Calculated properties

rutile magnesium fluoride, (001)-plane biaxial strain: -3% / HSE06@PBE / calculated Eg^dir: 9.649 eV [experimental value: unstrained MgF2 (P42/mnm): band gap 12.4 eV (reflectance)]